Computed values

We ran MACE-MPA-0 (machine-learned potential) on 4H-carborundum in P63mc, no. 186 (+2.4% uniaxial strain along [1-100]) and found that its E(ε) − E(0) is 7.821 meV/atom and its uniaxial stress σ (positive in tension) is 9.955 GPa.
We ran HSE06@PBE on GaAlN2 in P3m1 (+3% biaxial strain in the (0001) plane, other dimensions held) and found that its computed Eg (direct) is 3.338 eV.
We ran PBEsol+D3 on Mg3Cd4SeTe6 in Cm and found that its volume is 32 A^3/atom.
We ran LDA on TaNbN2 in Pmm2 and found that its volume is 11 A^3/atom.
We ran LDA on vacancy-ordered double perovskite cesium hexaiodotellurate(IV) (+1% uniaxial strain along [111]) and found that its E(ε) − E(0) is 0.307 meV/atom and its uniaxial stress σ (positive in tension) is 0.265 GPa.
We ran PBEsol on Heusler FeCo2In in Fm-3m (+1.5% biaxial strain in the (001) plane) (remark: doubtful) and found that its N(E) within ~0.2 eV of EF is 0.348 states/eV per atom and its spin polarization around the Fermi energy is 21.20 %.
We ran PET-OMAD-S (machine-learned potential) on SrCaF4 in R-3m, no. 166 (+3% biaxial strain in the (0001) plane, other dimensions held) and found that its softest optical mode frequency at q = 0 (negative if unstable) is 107.6 1/cm.
When TiAlCo4 in F-43m is calculated with MACE-MPA-0 (machine-learned potential), the ΔEf is -0.3 eV/atom.
We ran PBEsol on hexagonal close-packed zinc metal (at 4 GPa) and found that its volume is 14 A^3/atom. When Zn (P63/mmc) at ambient pressure is measured, the volume is 15.21 Å³/atom (diffraction).
We ran PBE+U on NaGdSi2O6 in P-1, no. 2 and found that its volume is 15 A^3/atom.
When B2Al2P3As in Amm2, no. 38 is calculated with PET-OMat-S (machine-learned potential), the volume is 17 A^3/atom.
We ran PBE on TaNbC2 in Cm, no. 8 (-1.5% uniaxial strain along [100]) and found that its distance from C to its farthest first-shell neighbor is 2.251 Å and its mean strain normal to the load axis is 0.394 %.
When cubic perovskite caesium cadmium fluoride (+2% biaxial strain in the (111) plane) is calculated with PBE, the E(ε) − E(0) is 3.669 meV/atom and the mean in-plane stress σ∥ (positive = tensile) is 1.583 GPa.
We ran rev-vdW-DF2 on InScPBr in P4mm, no. 99 and found that its volume is 28 A^3/atom.
When In5GaP5Sb in P3m1 (on the lattice of In5GaAs5Sb) is calculated with r²SCAN, the elastic constant C44 is 25.80 GPa, the polycrystalline Poisson's ratio ν (Hill average) is 0.212, the longitudinal sound speed in the polycrystalline material is 4.271 km/s, the vt (polycrystal) is 2.582 km/s and the θD^el is 277.7 K.
When GeSi2O6 in C222, no. 21 (-1% biaxial strain in the (001) plane) is calculated with PBE, the CBM effective mass is 0.54 m_e.